1. CaF2 in Fm-3m, +0.5% uniaxial strain along [001]: r2SCAN V/N 13 Å^3/atom [experiment: unstrained CaF2 (Fm-3m): volume 13.58 Å³/atom (diffraction)]